Q: What does HSE give for RaYbSbH (P4/nmm)?
A: The computed direct band gap is 0.90 eV.

Experimentally, Be3N2 (Ia-3) has a band gap of 3.8 eV (film, ellipsometry).
Task: estimate the HSE result for β-beryllium nitride.
Answer: computed direct band gap 6.16 eV

Task: estimate the HSE result for CaBe2Sb2 (P-3m1).
Answer: computed direct band gap 1.61 eV

Task: estimate the r²SCANh result for sulvanite-type Cu3NbTe4.
Answer: computed direct band gap 2.09 eV and volumetric mass density 6.18 g cm⁻³

Q: What does HSE give for bismuth indate (Pnma)?
A: The computed direct band gap is 3.82 eV.

Q: What does HSE give for PbInI3 (Cmcm)?
A: The computed direct band gap is 2.62 eV, the volumetric mass density is 5.50 g cm⁻³ and the energy above the convex hull of competing phases is 12 meV atom⁻¹.

Q: What does HSE give for KSiBO4 (P63)?
A: The computed direct band gap is 7.40 eV.

Q: What does HSE give for SnGeO3 (R-3)?
A: The computed direct band gap is 3.91 eV.

Q: What does r²SCAN give for Pr4Zn2P2O5 (Cmce) (remark: 4f levels left out)?
A: The computed direct band gap is 2.01 eV.

Task: estimate the HSE result for Cu2TiF6 (P-31m).
Answer: computed direct band gap 2.08 eV

Task: estimate the HSE result for K2Zn3O4 (C2/c).
Answer: computed direct band gap 3.18 eV

Experiment gives K2PtI6 (P4/mnc) a band gap of 1.36 eV (powder).
Task: estimate the HSE result for potassium iodoplatinate (P21/c).
Answer: computed direct band gap 1.62 eV

Task: estimate the HSE result for sodium lutetium fluoride (P4/mmm).
Answer: computed direct band gap 9.07 eV

Q: What does HSE give for Ba2IrTaO6 (Fm-3m)?
A: The computed direct band gap is 3.26 eV.

Q: What does HSE give for LiBiCr2O8 (R3)?
A: The computed direct band gap is 3.53 eV.

In the lab, NaNbO3 (Pbcm) shows a smallest direct gap of 4.45 eV (295 K, spectroscopic ellipsometry).
Task: estimate the r²SCAN+rVV10 result for ilmenite-type sodium niobium oxide (R-3).
Answer: computed direct band gap 4.57 eV

Q: What does HSE give for Cs2ZnO2 (I4/mmm)?
A: The computed direct band gap is 3.52 eV.

Q: What does HSE give for ScGeO2N (C2/m)?
A: The computed direct band gap is 3.30 eV, the volumetric mass density is 4.68 g cm⁻³ and the energy above the convex hull of competing phases is 130 meV atom⁻¹.

Task: estimate the HSE result for PbHfF8 (P4/mmm).
Answer: computed direct band gap 4.33 eV

Task: estimate the HSE result for K2NaP (P63/mmc).
Answer: computed direct band gap 1.04 eV

Q: What does r²SCAN give for 3R-silver cobalt oxide?
A: The computed direct band gap is 1.31 eV.

Task: estimate the HSE result for strontium thioaluminate (P21).
Answer: computed direct band gap 5.13 eV

Task: estimate the HSE result for lanthanum oxyselenide (P-3m1).
Answer: computed direct band gap 3.62 eV

Task: estimate the HSE result for CaBe2P2 (P-3m1).
Answer: computed direct band gap 2.18 eV